As2Se3 (C2/m), at 3 GPa | HSE06+D3 | calculated minimum direct band gap: 1.014 eV | reciprocal of the direction-averaged inverse hole effective mass: 0.270 m_e [measured: As2Se3 (phase not stated) at ambient pressure: smallest direct gap 2.0 eV (single crystal, 300 K, optical absorption)]
CaScCuS3 (Cmcm) | RS-DDH | calculated minimum direct band gap: 2.053 eV
Al8PAs5Sb2 (R3m), -0.5% biaxial strain in the (11-20) plane | DFT (PBEsol) | calculated minimum direct band gap: 0.623 eV
Ga2TeSe (P3m1) | MS-B86bl | calculated minimum direct band gap: 0.692 eV [measured: GaTe0.5Se0.5 (alloy, monoclinic, C2/m): band gap 1.8 eV (nanostructure, photoluminescence)]
Ba6SnO8 (Fm-3m), -3% biaxial strain in the (001) plane | EV93 | calculated minimum direct band gap: 1.863 eV
ZrNI, sheet, on the lattice of UNI | hybrid DFT (HSE06) | calculated minimum direct band gap: 2.633 eV
BeSe (P-3m1) | hybrid DFT (HSE06) | calculated minimum direct band gap: 5.090 eV [measured: BeSe (zincblende, F-43m): smallest direct gap 5.5 eV (direct gap at zone centre)]
K4AuH3 (Fmmm) | MS0 | calculated minimum direct band gap: 2.526 eV
Ba2CaMoO6 (C2/m) | DD-RSH-CAM | calculated minimum direct band gap: 4.643 eV
C7H9NO6S (P-1) | LC-ωPBE | calculated minimum direct band gap: 9.583 eV
Ba2BiSbO6 (Cm) | BLYP | calculated minimum direct band gap: 0.973 eV
ZnPb2Sn3Te5Se (Cm) | hybrid DFT (HSE06) | calculated minimum direct band gap: 1.028 eV
As2SnTeSe4 (P1), on the lattice of Sb2SnTeSe4 | DFT (PBEsol) | calculated minimum direct band gap: 0.963 eV
Bi2LaInO6 (R3) | hybrid DFT (HSE06) | calculated minimum direct band gap: 4.275 eV | optical transition energy (median): 8.084 eV
Mo3S4Se2 (Cm) | rev-vdW-DF2 | calculated minimum direct band gap: 1.176 eV
RaMgBiH (P3m1) | r2SCAN+SOC | calculated minimum direct band gap: 1.569 eV
CdPtF6 (P-31c) | DD-r2SCANH | calculated minimum direct band gap: 6.818 eV
HgGaF5 (Immm) | DFT (LDA) | calculated minimum direct band gap: 1.807 eV
Pb3Sn2HgS6 (C2/m), on the lattice of Pb3Sn2HgSe6 | HSE12 | calculated minimum direct band gap: 1.272 eV
ZrSiO4 (I41/amd), +1% biaxial strain in the (110) plane | DFT (PBEsol) | calculated minimum direct band gap: 4.928 eV
MgLa2GeO6 (R-3), -3% biaxial strain in the (0001) plane, other dimensions held | DD-PBE0 | calculated minimum direct band gap: 6.510 eV
C6H4N2Se (P21/c), at 3 GPa | r2SCAN+rVV10 | calculated minimum direct band gap: 3.209 eV
Rb2TeBr2Cl2I2 (C2/m), -4.5% uniaxial strain along [010] | hybrid DFT (HSE06) | calculated minimum direct band gap: 2.762 eV | reciprocal of the direction-averaged inverse hole effective mass: 1.477 m_e | energy difference ΔE with respect to the unstrained lattice: 2.198 meV atom⁻¹ | uniaxial stress (+ tensile, − compressive): -0.352 GPa
CBr4N2S3 (Pna21) | HISS | calculated minimum direct band gap: 2.578 eV
SiGe7 (P-4m2), at 1.5 GPa | hybrid DFT (HSE06) | calculated minimum direct band gap: 1.053 eV
BeTl2GeTe4 (Fmm2) | HSEsol | calculated minimum direct band gap: 0.586 eV
CuAlTe2 (P42/m) | hybrid DFT (HSE06) | calculated minimum direct band gap: 3.093 eV | reciprocal of the direction-averaged inverse hole effective mass: 0.774 m_e [measured: CuAlTe2 (I-42d): band gap 2.06 eV (approximate)]
Ag2CdSiSe3Te (Cm), at 1.5 GPa | PBEsol+D3(BJ) | calculated minimum direct band gap: 0.300 eV
coronene (C24H12), at 6 GPa | rVV10 | calculated minimum direct band gap: 2.171 eV [measured: C24H12 (P21/c): optical gap 2.8 eV (film, 100 nm, electron energy-loss spectroscopy)]
Cu2CdSnTe4 (I-42m), +1% uniaxial strain along [110] | hybrid DFT (HSE06) | calculated minimum direct band gap: 0.645 eV
NaGaSe2 (Ibam), on the lattice of AgGaSe2 | HSE06+D3 | calculated minimum direct band gap: 3.338 eV
YScO4 (Cm), +1% biaxial strain in the (001) plane | DD-r2SCANH | calculated minimum direct band gap: 6.303 eV